Simulation summary

When BaCu2SnSe4 (space group Ama2) (-3% biaxial strain in the (001) plane) is calculated with DFT-PBE, the volume is 26.4 Å³ per atom. Measurements on unstrained BaCu2SnSe4 (Ama2) find a volume of 26.37 Å³/atom (298 K, diffraction).
When Sn₅GeSi₄ (space group #160) is calculated with DFT-PBE, the density of states within about 0.2 eV of the Fermi level is 0.178 states/eV per atom.
When MgZnMo₂O₈ (space group #3) is calculated with DFT-PBE (remark: doubtful), the hole mass (harmonic mean over directions) is 2.533 m_e.
We ran PET-OMat-S (machine-learned potential) on TiMoRu₂ (space group #123) and found that its shear modulus (Hill average) is 105.9 GPa, its Young's modulus (Hill average) is 276.3 GPa, its elastic constant C11 is 394.7 GPa, its elastic constant C12 is 134.9 GPa, its elastic constant C13 is 182.9 GPa and its elastic constant C33 is 336.9 GPa.
We ran DFT-PBE on LaLuAl₂O₆ (space group #121) ((001) biaxial strain, ε = -1.5%) and found that its lattice constant a is 5.213 Å, its lattice constant c is 7.651 Å, its density is 7.407 g/cm³, its mean distance to the nearest neighbour is 1.997 Å, its shortest distance from Al to its first shell of neighbours is 1.894 Å and its longest distance from Al to its first shell of neighbours is 1.913 Å.
We ran HSE06@PBE on SiC (space group #166) (-0.8% uniaxial strain parallel to [112̄0]) and found that its computed band gap is 1.15 eV. When unstrained SiC (phase not stated) is measured, the band gap is 2.86 eV (single crystal, 300 K, optical absorption).
We ran DFT (LDA) on CsCl-type ZnGd and found that its formation energy is -0.35 eV per atom.
When Ag3CuIn8 (space group C222) (-1.6% uniaxial strain along [100]) is calculated with DFT (r2SCAN), the longest distance from Cu to its first shell of neighbours is 2.895 Å and the mean transverse strain is 0.638 %.
We ran SCAN on KLiTaNbO6 (space group R3) and found that its formation energy is -2.79 eV per atom.
When PdCuSn8 (space group C222) (-1.2% uniaxial strain along [100]) is calculated with DFT-PBE, the volume is 24.7 Å³ per atom.
When Cd₂ZnSSe₂ (space group #8) is calculated with HSE06@PBE (remark: doubtful: the k-mesh, or the interpolation on it, may be too coarse), the computed band gap is 1.65 eV.
When PbZnSe₂ (space group #156) is calculated with HSE06@PBE, the computed band gap is 1.02 eV.
When Mg2Ge (space group P63/mmc) is calculated with DFT-PBEsol, the volume is 19.2 Å³ per atom.
We ran DFT-PBEsol on LaEuP₂O₈ (space group #119) ((110) biaxial strain, ε = -1%) and found that its computed band gap is 0.00 eV.
We ran PBE+D3(BJ) on Bi₄Se₃Te₃ (space group #10) and found that its formation energy is -0.31 eV per atom.
We ran PET-OMat-S (machine-learned potential) on Li₃CoF₆ (space group #148) and found that its lowest optical phonon at the zone centre (negative if imaginary) is 112.5 cm⁻¹.
We ran DFT-PBEsol on YScGaN₃ (space group #156) and found that its elastic constant C13 is 100.3 GPa, its elastic constant C33 is 378.1 GPa, its elastic constant C44 is 79.17 GPa, its Poisson's ratio (Hill average) is 0.319, its longitudinal speed of sound in a polycrystal is 7.180 km/s and its transverse speed of sound in a polycrystal is 3.704 km/s.
We ran TPSS on HfPtSi₂ (space group #26) and found that its density of states within about 0.2 eV of the Fermi level is 0.480 states/eV per atom.
We ran MACE-MPA-0 (machine-learned potential) on GaAlO₃ (space group #161) (uniaxially strained by +1% along [11̄00], zero transverse strain) and found that its energy relative to the unstrained cell is 1.159 meV/atom and its uniaxial stress, positive in tension is 3.945 GPa.
We ran DFT (r2SCAN) on SbNbTe4 (space group P-6m2) (at 1 GPa) and found that its computed band gap is 0.00 eV.
When LiAgH₂ (space group #166) is calculated with PBE+D3, the electron effective mass is 0.17 electron masses.
When WReS4 (space group P-6m2) is calculated with PBE+D3(BJ), the lattice constant a is 3.153 Å, the lattice constant c is 11.98 Å, the density is 8.020 g/cm³ and the mean distance to the nearest neighbour is 2.402 Å.
We ran DFT-PBE on InGaO₃ (space group #194) ((0001) biaxial strain, ε = -1.6%) and found that its strain normal to the (0001) plane is 1.472 %.
When AuAlO2 (space group R-3m) is calculated with DFT-PBE, the lowest optical phonon at the zone centre (negative if imaginary) is 116.2 cm⁻¹.